Crystal & Space group & Case & Functional & Remark & Result & experiment \\
\hline
CaLaPTe(11-20) surface & R3m & 6.5 Å thick film & mBEEF & doubtful: it includes the strain energy of another functional's geometry & surface formation energy 0.9 J/m^2 & - \\
BaCu2Se2 & Pnma & - & HSE12s & - & calculated Eg (direct) 1.773 eV & band gap = 1.63 eV (diffuse reflectance) \\
Ru₇Rh₅ & P-6m2 & Au at the Rh position (Au_Rh) (next to 9 Rh and 3 Ru), 6.67% Au doping & DFT (PBEsol) & - & a-axis lattice constant 2.696 angstrom; length of lattice vector c 25.73 angstrom; mean distance between the dopant and its 12 nearest neighbours 2.714 angstrom; per-atom volume change ΔV/V0 0.701 % & - \\
Ag₃Zn₃Al & P6₃/m & - & PET-OMat-S (machine-learned potential) & - & softest optical mode frequency at q = 0 (negative if unstable) 44.96 cm⁻¹ & - \\
VIr₈ & I4/mmm & - & r2SCAN-L & doubtful: it includes the strain energy of another functional's geometry & E_form -0.2 eV per atom & - \\
CaMgIn & I4/mmm & - & mTASK & - & near-Fermi-level density of states (DOS, window half-width ≈ 0.4 eV) 0.516 states/eV per atom & - \\
h-W₂N₃ & - & S at the N position (S_N) (3-fold site), 1 in every 24 substituted & vdW-DF-C09 & - & near-Fermi-level density of states (DOS, window half-width ≈ 0.4 eV) 0.364 states/eV per atom & - \\
MgMoO₄ & C2/c & - & MGGAC & - & calculated Eg (direct) 3.765 eV & MgMoO4 (C2/m): optical gap = 4.97 eV (the energy at which the edge's Urbach tails converge, from 100 to 500 K, by optical absorption, on a single crystal) \\
Mg6PtGa2 & P31m & In substituting for Mg (13-fold site), 1 in 36 & DFT (PBEsol) & - & ΔE_sub 0.1 eV & - \\
V₃CoNi₂Si₃(11-20) surface & P3m1 & 5.6 Å thick film & DFT (r2SCAN) & - & WF 4.5 eV & - \\
Ti₃FeRh₂(101) surface & P4/mmm & 5.6 Å thick film & hybrid DFT (HSE06) & - & calculated VBM–CBM gap 0.0 eV & - \\
ScNb₂Si₂ & P4/mbm & neutral Nb vacancy (V_Nb), 30-atom cell, chemical potentials of the pure elements & DFT (PBEsol) & - & energy of formation 3.7 eV & - \\
Mg₂Cd₄S₃Se₃ & P3m1 & Te at the Se position (Te_Se) (next to 4 Cd), 1 in every 12 substituted & B1WC & - & calculated largest gap near EF 1.753 eV; calculated electronic gap between occupied and empty levels 1.753 eV & - \\
ScNi₂Zn₁₀ & P-1 & neutral Sc-on-Ni antisite defect (Sc_Ni) (site 2 of 2), 26-atom cell, chemical potentials of the pure elements & SevenNet-0 (machine-learned potential) & - & energy of formation 0.6 eV & - \\
rutile-type RuO₂ & - & Co at the Ru position (Co_Ru), 12.5% Co doping & AM05 & - & near-Fermi-level density of states (DOS, window half-width ≈ 0.4 eV) 0.636 states/eV per atom & - \\
HfRh₃Ge₂(10-10) surface & P6₃/mmc & 3.7 Å thick film & hybrid DFT (HSE06) & - & WF 4.5 eV & - \\
Zr₃CoGe₂ & Pnma & - & PET-OMat-S (machine-learned potential) & without LO-TO splitting & highest Γ-point phonon frequency 274 cm⁻¹ & - \\
Sc₄InGaN₂ & P-6m2 & - & hybrid DFT (HSE06) & - & near-Fermi-level density of states (DOS, window half-width ≈ 0.4 eV) 0.405 states/eV per atom & - \\
SnTiS₂Te₂ & Imm2 & - & DFT (r2SCAN) & - & E_form -0.7 eV per atom & - \\
Ta2W & P-3m1 & (0001) surface, 8.5 Å film & hybrid DFT (HSE06) & doubtful: it includes the strain energy of another functional's geometry & surface formation energy 3.1 J/m^2 & - \\
L10 NiFe & P4/mmm & Ta at the Fe position (Ta_Fe), 1 in every 16 substituted & SevenNet-l3i5 (machine-learned potential) & - & ΔE_sub -0.6 eV & - \\
La₅CuBi₃ & P6₃/mcm & Ag at the Cu position (Ag_Cu), 1 in every 4 substituted & BLYP & - & near-Fermi-level density of states (DOS, window half-width ≈ 0.4 eV) 1.081 states/eV per atom & - \\
Mg₈LaZn₄ & I4/mmm & neutral Zn-on-La antisite defect (Zn_La), 52-atom cell, chemical potentials of the pure elements & DFT-LDA & doubtful: it includes the strain energy of another functional's geometry & energy of formation 2.8 eV & - \\
Zn₄S₂SeTe & Pm & Al at the Zn position (Al_Zn) (next to 3 S and 1 Se), -2.4% biaxial strain in the (001) plane ({10-10} of the parent hexagonal lattice), 25% Al doping & hybrid DFT (HSE06) & - & calculated largest gap near EF 0.585 eV; calculated electronic gap between occupied and empty levels 0.000 eV & - \\
AuTlBr₄ & C2/m & atomically thin sheet, 2 layers thick & HISS+SOC & - & calculated VBM–CBM gap 2.0 eV & - \\
Ba₃Rh(100) surface & Cmcm & 10.6 Å thick film & hybrid DFT (HSE06) & - & near-Fermi-level density of states (DOS, window half-width ≈ 0.2 eV) 0.752 states/eV per atom & - \\
VRu3Si2 & P4/mmm & neutral Ru-on-V antisite, 24-atom cell, from the pure elements & DFT (r2SCAN) & - & energy of formation 1.2 eV & - \\
Hf₂V₃Fe & P6₃/mmc & - & DFT (PBEsol) & - & near-Fermi-level density of states (DOS, window half-width ≈ 0.4 eV) 1.004 states/eV per atom; modulus of rigidity (Hill average) 56.66 GPa; E_Hill 153.6 GPa; elastic modulus C11 269.8 GPa; elastic modulus C12 122.7 GPa; elastic modulus C13 136.0 GPa & - \\
RbSbS₂ & P-1 & - & hybrid DFT (HSE06) & - & calculated VBM–CBM gap 2.8 eV & - \\
Pt₃Pd(10-10) surface & P6₃/mmc & 9.4 Å thick film & hybrid DFT (HSE06) & - & WF 5.4 eV & - \\
Sc₃Ir₂Ga₄ & - & (001) surface slab, thickness ≈ 14 Å, indices referred to the ordered cell, Pb substituted for the outermost Ga & v2-sregTM & - & WF 3.8 eV & - \\
MgCd₃STe₃ & P3m1 & - & DFT-LDA & - & orientationally averaged effective hole mass (harmonic average) 0.192 m_0 & - \\